DFT results

At the DFT (r2SCAN) level, TaNb4Fe4P4 (space group I4/m) shows a formation enthalpy of -0.75 eV atom⁻¹. At the DFT (r2SCAN) level, Gd2MgO4 (space group No. 164) shows an atomic volume of 13.4 Å^3/atom. At the r²SCAN+DMFT at 600 K with U = 6.8 eV and a fixed double counting level, Al2Fe4GeSi (space group No. 1) (u: 6.8, double counting: fixed, bands: r2scan, kelvin: 600) shows a smaller of the magnetic-ion shares of the valence and conduction band edge states in DMFT, taken as 0 when no gap exists or a wide band sets it of 0.00 %. At the DFT (r2SCAN) level, CuIr5La8 (1 0 1) (space group No. 82) (remark: perhaps lowered by a distortion) shows a surface energy γ of 0.89 J m⁻². At the DFT (r2SCAN) level, F4Pd (space group No. 43) shows a formation enthalpy of -1.37 eV atom⁻¹. According to DFT (r2SCAN), AlFeN4ScV (space group No. 7) has a calculated density of 4.41 g/cm³, an E_compound − E_competing phases of 181 meV/atom and a cohesive energy of 5.66 eV atom⁻¹. At the AFQMC on the volume (with the RPA's size correction) level, Rh2O3(II)-type Al2O3 shows an AFQMC bulk modulus of 246 GPa, a V_AFQMC of 8.38 Å^3/atom and a ΔV/V (AFQMC − DFT) of 0.7 %. Experimentally, Al2O3 (R-3c) has a volume of 8.47 Å³/atom (diffraction). Experimentally, Al2O3 (phase not stated) has a bulk modulus of 254.4 GPa (298 K, crystalline). According to hybrid DFT (HSE06), B2MoO6 (space group No. 5) has a calculated band gap Eg of 5.47 eV.